Calculated properties

compound; symmetry; system; method; remark; volume [Å³ per atom]; observed
CSe₂; P4₂/mnm; at 3 GPa; rVV10; -; 24.1; -
ordered Hf₀.₅Ti₀.₅O₂; P2₁2₁2₁; -; HSEsol; -; 11.6; -
Sr3SiO; Pnma; -2.4% biaxial strain in the (001) plane; GGA-PBEsol; -; 24.1; unstrained Sr3SiO (Pnma): volume 25.54 Å³/atom (diffraction)
C₆H₈B₂Te₄; P1̄; at 2 GPa; HSE06+D3; -; 14.4; -
Al₅RuCuCo₂Pt; Cm; uniaxially strained by +3% along [010]; GGA-PBEsol; -; 14.0; -
Ta-Ti-Al compound Ta₄TiAl₃; Fmmm; -; GGA-PBEsol; -; 16.6; -
hexagonal La₂O₂S; -; ε_biax = +3% in the (0001) plane; MACE-MPA-0 (machine-learned potential); -; 20.6; unstrained La2O2S (P-3m1): volume 19.70 Å³/atom (diffraction)
Ca2HgC3N6; C2/m; -; r²SCAN; -; 14.4; -
Ru-Co-Pt-Al compound Ru₄CoPtAl₆; P4/mmm; -; r²SCAN; -; 13.1; -
Sr-Al-In compound Sr₃Al₂In₄; C2/m; -; GGA-PBEsol; -; 28.0; -
ordered Hf₀.₂₅Ti₀.₇₅O₂; C2/m; -; PET-OMat-S (machine-learned potential); -; 11.2; -
Fe-Ni compound Fe₄Ni₃; I4/mmm; -; PET-OMat-S (machine-learned potential); -; 11.3; -
Zr₃Se₂Te₄; P3̄m1; ε_biax = -0.75% in the (0001) plane; r²SCAN+D3(BJ); -; 28.6; -
NaLa2TaO6; P21/c; -; GGA-PBEsol; -; 13.7; -
Ta-Mo compound TaMo₈; I4/mmm; -; EAM (force field); -; 15.8; -
C₈H₂₆Al₂N₄; P1̄; -; rVV10; doubtful: the cell isn't fully relaxed; 8.2; -
calcium bismuth gallium sulfide (Ca₂BiGaS₅); Cmc2₁; at 6 GPa; PET-OMat-S (machine-learned potential); -; 20.9; -
Fe4IrCoSi2; P-4m2; -; r²SCAN; -; 11.5; -
zirconium oxide (Zr₃O); P6₃22; ε_biax = -1.5% in the (112̄0) plane; PET-MAD-S 1.6 (machine-learned potential); -; 17.7; unstrained Zr3O (R-3c): volume 17.83 Å³/atom (diffraction)
PtPd2Cu; P4/mmm; -; EAM (force field); -; 13.9; -
low cristobalite (SiO₂); -; -; optB86b-vdW; -; 13.5; volume 14.27 Å³/atom (296 K, diffraction)
Mn-Pt-Ni compound Mn₄PtNi₅; C2/m; -; GGA-PBEsol; -; 11.9; -
W2Ru; I4/mmm; -; r²SCAN+rVV10; -; 15.2; -
H₂Ca₂O₃; P3̄m1; -; rev-vdW-DF2; -; 12.0; -